First-principles data

Compound	Symmetry	System	Functional	Remark	Result	experiment
LaCrO3	Pnma, no. 62	ferromagnetic (110) planes stacked antiferromagnetically	PBEsol+U	-	net magnetic moment μ 0.00 μB per atom	-
In3GaAs2Sb2	P-4m2, no. 115	-	PET-OMAD-S (machine-learned potential)	-	heat of formation -0.14 eV/atom	-
AgBaLaTeO6	F-43m, no. 216	-	r2SCAN+D4	-	heat of formation -2.12 eV/atom	-
Sr3FeN3	P6_3/m, no. 176	-	DFT (PBE)	not the ground state	net magnetic moment μ 0.30 μB per atom	-
beta-Ti3Au	-	+1.6% equibiaxial strain in (001)	DFT (PBEsol)	-	atomic volume 16.3 Å³/atom	unstrained Ti3Au (Pm-3n): volume 16.54 Å³/atom (diffraction)
ordered W0.5Mo0.5Te2	P-6m2, no. 187	at p = 4 GPa	HSE06@PBE	-	theoretical VBM–CBM gap 0.86 eV	-
face-centered cubic Ti	-	-	rev-vdW-DF2	-	atomic volume 16.9 Å³/atom	Ti (P63/mmc): volume 17.66 Å³/atom (diffraction)
Al5InP6	P31m, no. 157	-	DFT (PBEsol)	-	speed of sound (shear waves, polycrystal) 3.829 km/s; Debye temperature (elastic) 459.5 K	-
CsRbCa2I6	P4/mmm, no. 123	constrained to the CsRbPb2I6 lattice	DFT (PBEsol)	-	stiffness matrix element C33 25.59 GPa; stiffness matrix element C44 4.71 GPa	-
Li3Fe2Si2O8	Pc, no. 7	-	PBE+U	-	max. atomic spin moment ms 4.250 μ_B	-
L12 AuPd3	Pm-3m	-	WC	-	density of electronic states g(E) within roughly 0.2 eV on either side of the Fermi level 1.307 states/eV per atom	-
Sr2GaMnO5F	Pmmm, no. 47	-	DFT (r2SCAN)	not the ground state	net magnetic moment μ 0.30 μB per atom	-
ScIn2GaO6	R3, no. 146	-	DFT (PBEsol)	-	conduction-band effective mass 0.28 m₀	-
Ta4Mo2RuCo	R-3m, no. 166	-	DFT (PBEsol)	-	density of electronic states g(E) within roughly 0.2 eV on either side of the Fermi level 0.475 states/eV per atom; electron spin polarization in an energy window around EF 43.42 %; max. atomic spin moment ms 1.028 μ_B	-
Ti3SnO8	C2/m, no. 12	+2.4% equibiaxial strain in (001)	DFT (PBE)	-	conduction-band effective mass 0.72 m₀	-
rock-salt InN	-	constrained to the ScN lattice	hybrid DFT (HSE06)	-	theoretical minimum direct band gap 2.970 eV	unstrained InN (P63mc): band gap 0.7 eV (photoluminescence)
Ca2ScTaO6	P4/mmm, no. 123	-	rev-vdW-DF2	doubtful	conduction-band effective mass 0.43 m₀	-
TaMnFe4	P-6m2, no. 187	-	DFT (PBE)	doubtful: it includes the strain energy of another functional's geometry	heat of formation -0.07 eV/atom	-
Pb2LaTaO6	C2/m, no. 12	-	DFT (PBE)	-	atomic volume 15.9 Å³/atom	-
LuScO3	R3m, no. 160	-	rev-vdW-DF2	doubtful: the cell isn't fully relaxed	atomic volume 13.2 Å³/atom	-
Ge2SiC	P3m1	at 16 GPa	DFT-LDA	-	atomic volume 15.1 Å³/atom	-
ordered W0.75Mo0.25Se2	Imm2, no. 44	-3% equibiaxial strain in (010)	PBE+D3(BJ)	-	harmonic mean of the directional hole effective masses 0.605 m₀; strain-induced change in total energy 27.70 meV per atom; mean in-plane stress (negative in compression) -7.769 GPa	-
cubic SbNa3	-	-	DFT (r2SCAN)	-	volumetric mass density 3.075 g/cm³; mean distance to the closest neighbouring atom 3.222 Å; lattice constant a 7.441 Å; mean bond length between the Na site and its 8 nearest neighbours 3.222 Å	SbNa3 (hexagonal, P63/mmc): density 2.67 g/cm³ (calculated from crystal structure)
Eu2Cu2RuP4	Ibam, no. 72	-	PBE+U	-	lattice constant a 9.410 Å; unit-cell edge length b 11.86 Å; unit-cell edge length c 5.830 Å	-
BaC2	P6/mmm	-	DFT-LDA	-	⟨vF⟩ 9.071 10⁵ m/s	-
K2TaCl6	Fm-3m, no. 225	-	DFT-LDA	-	atomic volume 23.8 Å³/atom	volume 27.72 Å³/atom (293 K, diffraction)
Cu3Au-type AuAg3	-	-	CHGNet 0.3.0 (machine-learned potential)	-	atomic volume 18.0 Å³/atom	-
ordered Sc0.5In0.5N	Cm, no. 8	-1.5% strain applied along the [010] axis	BLYP	-	strain-induced change in total energy 2.477 meV per atom; σ_uniaxial (tensile > 0) -4.227 GPa	-
PbAl2TiO6	P4/mmm, no. 123	-	DFT (PBE)	-	theoretical minimum direct band gap 0.925 eV	-
ZnLiAl	P4mm, no. 99	-	revTPSS	-	theoretical VBM–CBM gap 0.00 eV	-
NaLiFe2F7	Imma, no. 74	-	PBE+U	-	max. atomic spin moment ms 4.420 μ_B	-
Na2FeGeO4	Pmn2_1, no. 31	-	PBE+U	-	lattice constant a 6.608 Å; unit-cell edge length b 6.193 Å; unit-cell edge length c 5.530 Å	-